Crystal	Space group	System	Method	Computed band gap [eV]	measured
OsHBr6	C2/m	pressure: 8 GPa	rVV10	0.0	-
CrSBr (chromium sulfide bromide)	Pmmn	-	hybrid DFT (HSE06)	1.7	optical gap = 1.37 eV (20 K, exciton resonance from polarised reflectance)
KNa2POS3	Cm	+1.5% biaxial strain in the (001) plane	vdW-DF3-opt1	3.0	-
W2Nb	Cmcm	-	hybrid DFT (HSE06)	0.0	-
GeS2 (germanium disulfide)	I-42d	uniaxial [110] strain of +2.4%	hybrid DFT (HSE06)	3.9	unstrained GeS2 (amorphous, glass): optical gap = 3.2 eV (approximate)
ScCu2Zn	Fm-3m	-	HISS	0.0	-
MgHgZnTe3	Imm2	-	HSE12s	1.6	-
MgCdPb2N4	I-4	-	DFT (LDA)	0.0	-
Cd2Al2S2Se3	P-3m1	-	rVV10	0.4	-
Pb2Zn2SeSTe2	Pm	-	N12	1.1	-
InAlPAs	Pmm2	-2.4% (010) biaxial strain	r²SCANh	1.8	-
WMoRu3Ag3	Amm2	in the WMoRu3Ir3 lattice	DFT (LDA)	0.0	-
Rb2CsKAg4Se4	C2/m	on the lattice of Rb2CsKAg4Te4	DSH	1.5	-
GaAl4AsSb4	R3m	+1.5% biaxial strain in the (0001) plane	hybrid DFT (HSE06)	0.4	-
GaAsS4	I-4	-	PBE0	3.6	-
Ti2NiAl8	P4/mmm	in the Zr2NiAl8 lattice	HSEsol	0.0	-
LaRu2Zn2C	P4/mmm	-	hybrid DFT (HSE06)	0.0	-
SnPtS2Se2	Imm2	-	GW (G₀W₀@r²SCAN)	1.3	-
TiRh5	Cmmm	-	hybrid DFT (HSE06)	0.0	-
Ga4BP4Sb	R3m	pressure: 3 GPa	HSE12s	0.0	-
YPd2AlGa2	P-3m1	-	hybrid DFT (HSE06)	0.0	-
LaAl2Sb	P4/mmm	-	HSE12s	0.0	-
Sr2PtP	Amm2	-	SCAN	0.0	-
Fe4CoNiB4	C2/m	-	HSE03	0.0	-
Y4GePTe2	P2/m	-	hybrid DFT (HSE06)	0.0	-
BaLuAgSe3	Cmcm	-	DD-RSH-CAM	2.6	-
MgHg4STe4	I-4m2	-	DFT-PBEsol	0.0	-
MgHgZn2Te4	I-42m	-	DFT (r2SCAN)	1.4	-
MnGa4	Im-3m	-	MVS	0.0	band gap = 0 eV (a metal, no gap)
TiV3O6	R3	-	hybrid DFT (HSE06)	1.2	-
Pd2CuAl3	P-3m1	-	hybrid DFT (HSE06)	0.0	-
Y2ScNa3O6	C2/m	-	hybrid DFT (HSE06)	6.1	-